Simulation summary

Experiment gives Ba2LaRuO6 (P-1) an ordered moment of 1.96 μB (powder, for Ru, neutron diffraction).
Task: estimate the r2SCAN+D3(BJ) result for Ba2LaRuO6 (R-3) (remark: not the ground state).
Answer: largest spin moment on one atom 1.815 μB

Task: estimate the r2SCAN result for Au substituting for Ag in Zr2AgSe4 (I41/amd) (1 in 4).
Answer: substitution energy 0.55 eV

Task: estimate the PBEsol result for the Zn_Au⁰ defect in IrAu2Zn5 (C2/m) (periodic cell with 32 atoms).
Answer: density of states within about 0.4 eV of the Fermi level 0.292 states/eV per atom

Task: estimate the PBEsol result for Cr2FeRhN (P4/mmm) (remark: doubtful).
Answer: lattice constant a 3.773 Å and lattice constant c 3.719 Å